DFT results

tellurium (Te) in #12 (at a pressure of 4 GPa) was studied in DFT-HSE06, where its computed band gap equals 0.00 eV. In experiments on Te (P3121) at ambient pressure, the band gap is 0.33 eV (298 K).
Within PET-OMAD-S (machine-learned potential), an ultrathin sheet of germanium monoselenide (GeSe) (+3% equibiaxial in-plane strain) (remark: without LO-TO splitting) is found to have a highest-frequency Γ mode without LO–TO splitting of 239 cm-1.
Co5Ir in #38 ((100) biaxial strain, ε = +1%) was studied in DFT-PBE, where its near-Fermi-level density of states (DOS, window half-width ≈ 0.2 eV) equals 1.100 states/eV per atom, its electron spin polarization in an energy window around EF equals -26.73 %, its maximum local spin moment equals 1.768 μB, its strain energy per atom equals 3.134 meV/atom and its mean biaxial stress (tension positive) equals 4.403 GPa.
Within DFT-PBE, LiNiSn4 in #140 is found to have a magnetic moment of 0.00 μ_B/atom.
Zn2SSe in P-4m2 (+1.5% biaxial strain in the (110) plane, other dimensions held) was studied in GLLB-SC, where its hole effective mass (harmonic mean over directions) equals 0.354 m_0.
Within PBE+U, Ag8O6V in #185 is found to have an a-axis length of 5.600 Å and a unit cell dimension c of 17.35 Å.
Within AM05, rhombohedral perovskite LAO is found to have a total-energy difference E − E_I4/mcm of -0.24 meV/atom.
CsTlClF2 in Imm2 was studied in DFT-PBE, where its average volume per atom equals 27.6 Å3/atom.
Within DFT-PBEsol, TlSe-type InTe2Tl in #140 is found to have a volumetric mass density of 7.574 g cm⁻³, a mean NN distance of 3.008 Å, an a-axis length of 8.404 Å, a unit cell dimension c of 7.132 Å and a mean distance between the indium site and the 4 closest atoms of 2.827 Å. In the lab, InTe2Tl (I4/mcm) shows a = 8.478, c = 7.186 Å (diffraction).
Cu2GaInO4 in #164 was studied in DFT-r2SCAN, where its computed band gap equals 0.80 eV.
Within DFT-PBE, HfO6Sr2Ti in #38 ((100)-plane biaxial strain: +3%, cell clamped out of plane) is found to have a mean NN distance of 2.074 Å, a min. Sr–1NN distance of 2.589 Å and a distance from Sr to its farthest first-shell neighbor of 3.431 Å.
Li4GeO4 in P-1 was studied in DFT-PBEsol, where its average volume per atom equals 9.8 Å3/atom. Measurements on Li4GeO4 (Cmcm) find a volume of 9.60 Å³/atom (diffraction).
Within MACE-MPA-0 (machine-learned potential), GeHfMg2O6 in #146 is found to have an average volume per atom of 10.8 Å3/atom.
Within DFT-r2SCAN, CaO6SrTi2 in #121 is found to have an average volume per atom of 11.6 Å3/atom.
BiNaO2 in #99 was studied in DFT-PBE, where its formation energy per atom equals -1.19 eV atom⁻¹.
Within DFT-PBEsol, tetragonal hafnia ((001) biaxial strain, ε = +3%) (remark: doubtful) is found to have a min. optical phonon freq. at Γ (imag. as negative) of -76.21 cm-1.
selenium (Se) in #12 was studied in PBE+D3(BJ) (remark: doubtful: the k-mesh, or the interpolation on it, may be too coarse), where its near-Fermi-level density of states (DOS, window half-width ≈ 0.2 eV) equals 0.159 states/eV per atom and its mean magnitude of the group velocity on the Fermi surface equals 5.759 10⁵ m/s.
Within DFT-PBEsol, Mg7V in #225 (remark: not the ground state) is found to have a magnetic moment of 0.34 μ_B/atom.
Co3F8Zn in #10 (+3% axial strain along [010] at fixed cross-section) was studied in DFT-PBE, where its magnetic moment equals 0.75 μ_B/atom.
Within DFT-PBEsol, Ag9AuInSn in #99 (-1% strain applied along the [001] axis) is found to have a near-Fermi-level density of states (DOS, window half-width ≈ 0.4 eV) of 0.283 states/eV per atom, a strain energy per atom of 0.269 meV/atom and a uniaxial stress (tension positive) of -0.615 GPa.
Within GFN1-xTB (tight binding), SiGe in Ama2 (-1% uniaxial strain along [010]) is found to have a min. optical phonon freq. at Γ (imag. as negative) of 58.17 cm-1.
Al2CuPd in #164 was studied in DFT-PBEsol, where its near-Fermi-level density of states (DOS, window half-width ≈ 0.2 eV) equals 0.442 states/eV per atom and its mean magnitude of the group velocity on the Fermi surface equals 8.466 10⁵ m/s.
Within SevenNet-l3i5 (machine-learned potential), cesium chloroplatinate (Cs2PtCl6) in #225 is found to have an average volume per atom of 32.6 Å3/atom. In the lab, Cs2PtCl6 (Fm-3m) shows a volume of 29.41 Å³/atom (diffraction).
NiPd in #187 (same cell size and shape as NiCu) was studied in DFT-r2SCAN, where its magnetic moment equals 0.49 μ_B/atom.